MnHfSr2O6 (P4/mmm) by MACE-MPA-0 (machine-learned potential) (remark: not the ground state; without LO-TO splitting) -> highest Γ-point phonon frequency 716 cm-1
tantalum(IV) selenide (TaSe2), isolated sheet, uniaxially strained in-plane by -1%, normal to a shortest lattice vector by GGA-PBE (remark: without LO-TO splitting) -> highest Γ-point phonon frequency 256 cm-1
Ge15Si (Pm), P = 3 GPa by GGA-PBEsol -> V/N 21.9 Å^3/atom
CuInSSe (I212121) by GGA-PBE -> heat of formation -0.46 eV/atom
rhombohedral LaAlO3 (R-3c), +0.8% biaxial strain in the (0001) plane by optB88-vdW -> V/N 11.3 Å^3/atom; vs lab value: unstrained LaAlO3 (R-3c): volume = 11.05 Å³/atom (diffraction)
AlNbO4 (I-4m2) by GGA-PBEsol -> elastic stiffness coefficient c13 129.1 GPa, elastic stiffness coefficient c33 222.8 GPa, elastic stiffness coefficient c44 52.05 GPa, polycrystalline Poisson's ratio ν (Hill average) 0.338, aggregate compressional wave velocity VP 7.845 km s⁻¹, S-wave velocity of the polycrystalline material 3.880 km s⁻¹
TaBiPb2O6 (P4/mmm) by r²SCAN (remark: doubtful: it includes the strain energy of another functional's geometry) -> heat of formation -1.62 eV/atom
cubic perovskite lead metagermanate by GGA-PBE -> VRH shear modulus G 103.6 GPa, E_Hill 256.1 GPa, elastic stiffness coefficient c11 258.2 GPa, elastic stiffness coefficient c12 113.0 GPa, elastic stiffness coefficient c44 131.6 GPa, polycrystalline Poisson's ratio ν (Hill average) 0.235
MgPbO2 (Amm2) by PBE+D3(BJ) -> heat of formation -1.64 eV/atom
hexagonal boron nitride, ε_biax = +2% in the (0001) plane by r²SCAN -> effective mass of electrons 0.54 mₑ
SiGeP2O (P21), +1.5% biaxial strain in the (010) plane, other dimensions held by LAK -> calculated Eg 1.89 eV
beta-trisilicon tetranitride, +0.5% uniaxial deformation along [0001] by GGA-PBEsol -> strain energy Es 0.358 meV/atom, tension-positive uniaxial stress 2.384 GPa
WMo (Cmmm), +2% biaxial strain in the (010) plane by GGA-PBE (remark: doubtful) -> strain energy Es 16.81 meV/atom
WPb3S6 (Fm-3m) by revPBE (remark: doubtful) -> average DOS within approximately ±0.2 eV of the Fermi level 0.300 states/eV per atom
iron monoaluminide (FeAl) (Pm-3m), -1% uniaxial deformation along [001] by GGA-PBE -> V/N 11.9 Å^3/atom; vs lab value: unstrained FeAl (Pm-3m): volume = 12.32 Å³/atom (diffraction)
FeLa2CaO6 (R-3), +1% uniaxial deformation along [0001] by GGA-PBEsol -> largest atomic spin magnetic moment 1.731 Bohr magnetons, strain energy Es 0.631 meV/atom, tension-positive uniaxial stress 1.698 GPa